First-principles data

| formula | symmetry | case | functional | remark | result | observed |
|---|---|---|---|---|---|---|
| Pu₄BiPb₃ | Pm3̄m, #221 | - | DFT-PBEsol | not the ground state | volume 31.2 Å³/atom | - |
| ZnMoF₆ | R3̄, #148 | - | DFT-PBEsol | - | volume 13.3 Å³/atom | - |
| CaZrSO₆ | P312, #149 | - | BEEF-vdW | - | volume 12.5 Å³/atom | - |
| DyIBr | P2₁/m, #11 | - | HSE06+D3(BJ) | - | volume 36.1 Å³/atom | - |
| V₃W₃RhGa | R3, #146 | - | PET-OMat-S (machine-learned potential) | - | lowest optical phonon at the zone centre (negative if imaginary) 106.3 cm⁻¹ | - |
| C₁₈H₁₂N₂Se₂ | C2, #5 | - | HSEsol | doubtful | mean electron effective mass 3.24 m_e | - |
| SbGaN2 | P-3m1 | on the lattice of AlGaN2 | SevenNet-l3i5 (machine-learned potential) | - | elastic constant C11 226.1 GPa; elastic constant C12 212.3 GPa; elastic constant C13 289.5 GPa; elastic constant C33 440.8 GPa; elastic constant C44 143.4 GPa | - |
| CdCr₂VO₆ | R3, #146 | +3% strain applied along the [112̄0] axis | DFT-PBEsol | - | calculated band gap 0.00 eV | - |
| VPt₂Se₅Te | P3m1, #156 | - | DFT-PBEsol | - | net magnetic moment 0.15 μB/atom | - |
| Cu₄FeSi₂S₇ | C2, #5 | - | TASK | not the ground state | largest spin moment on one atom 3.511 μB | - |
| GaVO₄ | Cmcm, #63 | +0.75% strain applied along the [100] axis | DFT-r2SCAN | - | energy relative to the unstrained cell 0.398 meV/atom; uniaxial stress, positive in tension 1.568 GPa | - |
| Bi7SbTe12 | Pm | - | r2SCAN+D3(BJ) | - | formation energy -0.20 eV/atom | - |
| Ga₂GeS₅ | Cmcm, #63 | - | DFT-r2SCAN | doubtful | hole mass (harmonic mean over directions) 1.315 m_e | - |
| C₁₈H₁₆S₂ | P2₁/c, #14 | 1.5 GPa | r2SCAN+D3(BJ) | - | mean electron effective mass 2.41 m_e | - |
| CuSnCl₃ | Pm, #6 | - | DFT-HSE06 | - | calculated band gap 3.45 eV | - |
| wolframite-type MgWO₄ | - | (001) plane strained biaxially by +1% | SevenNet-0 (machine-learned potential) | - | volume 11.6 Å³/atom | unstrained MgWO4 (P2/c): volume 11.00 Å³/atom (diffraction) |
| Sr₂Cr₂O₅ | Pmmm, #47 | ferromagnetic | revTPSS | doubtful: it includes the strain energy of another functional's geometry | formation energy -2.31 eV/atom | - |
| Na₂ScInCl₆ | R3, #146 | +0.75% strain applied along the [11̄00] axis | DFT-PBEsol | - | lattice constant a 7.119 Å; lattice constant c 36.35 Å; density 2.627 g/cm³; mean distance to the nearest neighbour 2.597 Å; shortest distance from Na to its first shell of neighbours 2.709 Å; longest distance from Na to its first shell of neighbours 2.954 Å | - |
| Lu₂Mn₂O₃Se₂ | I4/mmm, #139 | same cell size and shape as Lu₂Fe₂O₃Se₂ | DFT-HSE06 | - | largest spin moment on one atom 4.018 μB | - |
| C₇H₈Se | P2₁, #4 | 2 GPa | r2SCAN+D3(BJ) | doubtful: two programs disagree under rVV10 | lattice constant a 5.342 Å | - |
| HfRuCl₆ | P3̄1m, #162 | - | rev-vdW-DF2 | without LO-TO splitting | highest zone-center phonon frequency 331 cm-1 | - |
| URu₃B₂ | P6/mmm, #191 | - | MS-B86bl | - | net magnetic moment 0.21 μB/atom | - |
| anatase TiO₂ | I4₁/amd, #141 | +1.12% shear deformation between [001] and [100] | GLLB-SC | - | mean electron effective mass 0.80 m_e | unstrained TiO2 (anatase, I41/amd): electron mass 1 m_e (single crystal) |
| LuNiGa₅ | P4/mmm, #123 | (001) plane strained biaxially by +4.5% | WC | - | density of states within about 0.2 eV of the Fermi level 0.398 states/eV per atom | - |